Within DFT-LDA, manganese phosphorus trisulfide (space group C2/m) is found to have a largest local spin magnetic moment μ$_{spin}$ of 1.867 μB. When MnPS3 (C2/m) is measured, the ordered moment is 4.43 μB (monoclinic layered, antiferromagnetic, for Mn, neutron powder diffraction).
Within DFT (PBE), Fe$_{2}$BaP$_{2}$I$_{2}$ (space group Immm) (antiferromagnetic order between adjacent (110) planes) is found to have a largest local spin magnetic moment μ$_{spin}$ of 2.001 μB.
Li2MnGeO5 (space group P4/nmm) was studied in PBE+U, where its largest local spin magnetic moment μ$_{spin}$ equals 2.970 μB.
Within DFT (PBE), NiMgF$_{4}$ (space group Cmmm) is found to have a largest local spin magnetic moment μ$_{spin}$ of 1.704 μB.